First-principles data

According to LDA, SnF2 (Fm-3m) (remark: doubtful: it includes the strain energy of another functional's geometry) has a structural energy difference relative to the P41212 form of 49.94 meV atom⁻¹.

At the PBEsol level, lacunar spinel GaMo4Se8 shows a lattice parameter a of 10.13 angstrom, a calculated density of 6.943 g/cc and a mean distance to the closest neighbouring atom of 2.442 angstrom. When it is measured, a = 10.177 Å (lacunar spinel, powder XRD Rietveld refinement).

At the PBEsol level, monoclinic ordered NbAs0.75P0.25 (C2) (+1.6% equibiaxial strain in (010)) shows a volume of 17.0 Å³ per atom.

According to PBEsol, Mg3ZnO4 (P4/mmm) has a calculated min. direct gap of 3.501 eV.

At the PBEsol level, bcc nickel (remark: doubtful: the cell is unstable against strain in DFT) shows a C11 of 169.8 GPa, a C12 of 244.9 GPa and a C44 of 173.0 GPa.

At the Tersoff (force field) level, rhombohedral ordered Ge0.2Si0.8 (R3m) (uniaxially strained by +1.5% along [11-20]) shows a volume of 20.7 Å³ per atom.

According to PBE, orthorhombic Zr2Hf2CN3 (Imm2) (-2% equibiaxial strain in (010)) has a DOS within ~0.2 eV of EF of 0.253 states/eV per atom.

At the WC level, cubic perovskite calcium titanate shows a conduction-band effective mass of 0.53 m₀.

According to PET-OMat-S (machine-learned potential), NbW2C2N (P3m1) (+1% biaxial strain in the (0001) plane) has a volume of 11.0 Å³ per atom.

At the PBE level, a sheet of SbVS4 (in the SbVSe4 lattice) shows a magnetic moment per atom of 0.06 μB/atom.

At the SevenNet-0 (machine-learned potential) level, rhombohedral Ti2GaCuO6 (R3) shows a GH of 51.68 GPa, a Hill-averaged Young's modulus of 140.2 GPa, a C11 of 290.2 GPa, a C12 of 167.8 GPa, a C13 of 96.99 GPa and a C33 of 211.1 GPa.

At the PBEsol level, double perovskite ReSr2LiO6 (Fm-3m) (under uniaxial strain of +3% in the [111] direction, other dimensions fixed) shows a conduction-band effective mass of 0.91 m₀.

At the MACE-MPA-0 (machine-learned potential) level, rhombohedral ordered LiTa0.5Nb0.5O3 (R3) (-0.75% equibiaxial strain in (0001)) shows a volume of 10.9 Å³ per atom.

According to PBE, La2O2Te (I4/mmm) has a calculated density of 6.436 g/cc, a mean distance to the closest neighbouring atom of 2.632 angstrom, a lattice parameter a of 4.135 angstrom, a length of lattice vector c of 13.20 angstrom and a mean La-site bond distance (CN = 4) of 2.390 angstrom. In the lab, La2O2Te (I4/mmm) shows a = 4.123, c = 13.096 Å (diffraction).

At the PBE level, tetragonal ZrNbPb2O6 (P4/mmm) (in the Pb2NbTiO6 lattice) shows a DOS within ~0.2 eV of EF of 0.336 states/eV per atom.

According to GLLB-SC, monoclinic AlGaO3 (Cm) (-3% equibiaxial strain in (010)) (remark: doubtful) has a harmonic average of the effective mass of holes over crystal directions of 1.206 m₀.

According to r2SCAN, rhombohedral AlInZn3O6 (R3m) (-0.5% equibiaxial strain in (0001)) (remark: doubtful: two programs disagree under PBEsol) has a length of lattice vector c of 41.54 angstrom.

According to PBE+D3(BJ), hexagonal VMoS2Te2 (P-6m2) has a lattice parameter a of 3.270 angstrom, a length of lattice vector c of 12.95 angstrom, a calculated density of 6.455 g/cc and a mean distance to the closest neighbouring atom of 2.544 angstrom.

According to PBE, NaCl-type tin monosulfide (remark: doubtful: it includes the strain energy of another functional's geometry) has a structural energy difference relative to the Pnma form of 15.98 meV atom⁻¹.

At the PBE level, CuZnSe2 (Pmc21) (on the lattice of CuZnS2) shows a DOS within ~0.2 eV of EF of 0.513 states/eV per atom.

At the PBEsol level, tetragonal Co2NF (P-4m2) (remark: doubtful) shows a DOS within ~0.2 eV of EF of 0.418 states/eV per atom.

At the PBE level, hexagonal Mo3MnP4 (P-6m2) shows a DOS within ~0.2 eV of EF of 0.489 states/eV per atom, a spin polarization near the Fermi level of 4.35 % and a maximum spin magnetic moment on a single atom of 0.713 μB.

According to rev-vdW-DF2, hexagonal MoSbF (P-6m2) has a ΔEf of -0.44 eV atom⁻¹.

At the rSCAN level, Cs3AuTe (P63/mmc) shows a conduction-band effective mass of 0.58 m₀.

According to r2SCAN, trigonal Al2Hf4CN (P-3m1) (-2.4% equibiaxial strain in (0001)) has a calculated electronic band gap of 0.00 eV.

At the PBEsol level, rock-salt chromium nitride (in the VN lattice) shows a magnetic moment per atom of 1.09 μB/atom.

At the PBEsol level, tetragonal Ga2Ni9Nb (P4/mmm) shows a volume of 11.3 Å³ per atom.

According to PBEsol, trigonal ZrHfCN (P3m1) (uniaxially strained by -2.4% along [1-100]) has a volume of 11.9 Å³ per atom.

According to PBE, cubic CsO4Cl (under uniaxial strain of +1% in the [110] direction, other dimensions fixed) has a lowest zone-center optical phonon frequency (negative if imaginary) of 15.44 cm^-1, an average high-frequency dielectric constant of 2.078 and a polarization-averaged long-wavelength refractive index of 1.441. Experiment gives unstrained CsO4Cl (Pnma) a refractive index of 1.479 (at 589 nm).

At the PBE level, tetragonal ordered PbZr0.5Ti0.5O3 (P4/mmm) (10 GPa) shows a volume of 12.9 Å³ per atom.

At the rigid-ion Morse (force field) level, GeSi3O8 (C2) (-2.25% biaxial strain in the (001) plane) shows a ΔE vs. the undeformed cell of 2.182 meV atom⁻¹ and an average in-plane stress (tensile positive) of -1.198 GPa.

According to PBEsol, FeCoPt (P3m1) (remark: doubtful) has a magnetic moment per atom of 1.54 μB/atom.